Hf2S8TaZr (#8), S-site N (N_S) (site 6 of 8), 1 of 16 replaced / HSE06+D3(BJ) / density of states within about 0.4 eV of the Fermi energy 0.161 states/eV per atom
Co3FeMg2 (#166), neutral Co-on-Fe antisite defect (Co_Fe), calculated in a cell of 24 atoms / r²SCAN+rVV10 / density of states within about 0.4 eV of the Fermi energy 0.633 states/eV per atom / spin polarization near the Fermi level -50.22 % / total magnetic moment per cell 28.27 μB / largest atomic spin magnetic moment 2.840 μB
Hf2N6Ti3V (#6), neutral vanadium-on-Ti antisite defect (site 1 of 3), calculated in a cell of 24 atoms / r²SCAN (remark: doubtful) / density of states within about 0.4 eV of the Fermi energy 0.400 states/eV per atom / total magnetic moment per cell 4.999 μB / largest atomic spin magnetic moment 1.801 μB
AsF2OSbSr2Ti2 (#107), O-site S (S_O), 1 of 4 replaced / GGA-PBEsol / density of states within about 0.4 eV of the Fermi energy 0.394 states/eV per atom
CV2 (P-3m1) / r²SCAN+SOC / density of states within about 0.4 eV of the Fermi energy 0.532 states/eV per atom
Hf2Ge (I4/mcm) / r²SCAN (remark: doubtful) / density of states within about 0.4 eV of the Fermi energy 0.348 states/eV per atom
Co3B (Pnma) / GGA-PBEsol / density of states within about 0.4 eV of the Fermi energy 1.071 states/eV per atom / spin polarization near the Fermi level -54.13 % / largest atomic spin magnetic moment 1.171 μB; vs measured: ordered moment = 1.116 μB (for Co, saturation magnetization)
As4La2MnPt3 (#115) / HSE (remark: not the ground state) / density of states within about 0.4 eV of the Fermi energy 0.232 states/eV per atom / spin polarization near the Fermi level 4.10 % / largest atomic spin magnetic moment 4.192 μB
SiTa3 (#1), Ta-site Sc (Sc_Ta) (4-fold site), 1 of 24 replaced / r²SCAN / density of states within about 0.4 eV of the Fermi energy 0.606 states/eV per atom
La2PtSe (P63/mmc), neutral Se vacancy, 32-atom cell / r²SCAN+SOC / density of states within about 0.4 eV of the Fermi energy 0.670 states/eV per atom
CSiV3 (#63), C-site P (P_C), 1 of 6 replaced / HSE / density of states within about 0.4 eV of the Fermi energy 0.433 states/eV per atom
Ga4PtRu2 (#139) / GGA-PBEsol / density of states within about 0.4 eV of the Fermi energy 0.416 states/eV per atom
CdCu2Se2SnTe2 (#42), Te-site I (I_Te), 1 of 8 replaced / vdW-DF2 (remark: doubtful: the average over energy may be far from the value at the Fermi level itself, and can even change the other way) / density of states within about 0.4 eV of the Fermi energy 0.198 states/eV per atom
Mo5Nb4Ta (#123) / r²SCAN / density of states within about 0.4 eV of the Fermi energy 0.705 states/eV per atom
C6Hf3Nb2Ta (#12) / GGA-PBEsol / density of states within about 0.4 eV of the Fermi energy 0.293 states/eV per atom / G_VRH 215.8 GPa / E_VRH 518.5 GPa / ν_VRH 0.202 / polycrystalline longitudinal sound velocity 7.032 km/s / polycrystalline shear wave velocity 4.299 km/s
LaPtInGa2 (P4/nmm), neutral Pt vacancy, 30-atom cell / HSEsol / density of states within about 0.4 eV of the Fermi energy 0.345 states/eV per atom